Calculated properties

Formula; Space group; System; Theory; Aqueous decomposition free energy ΔG_pbx at 0 V and pH 7 [eV/atom]; Atomic fraction lost to dissolution or gas evolution at pH 7 and 0 V (excluding O and H) [%]; PBR based on oxygen-containing solid products (pH 7, 0 V)
ScNi4P2 (scandium nickel phosphide); P42/mnm; pH: 7; a Pourbaix diagram (r2SCAN, with tabulated energies of ions and oxides); 0.75; 14; 1.5
Nb2C; P-3m1; pH: 7; a Pourbaix diagram (r2SCAN, with tabulated energies of ions and oxides); 1.60; 33; 2.0
MnP-type nickel monosilicide; -; pH: 7; a Pourbaix diagram (r2SCAN, with tabulated energies of ions and oxides); 1.56; 50; 0.0
intermetallic YMg4Pd; Pmma; pH: 7; a Pourbaix diagram (r2SCAN, with tabulated energies of ions and oxides); 3.51; 83; 0.0
yttrium ruthenate pyrochlore; -; pH: 7; a Pourbaix diagram (r2SCAN, with tabulated energies of ions and oxides); 0.45; 50; 0.0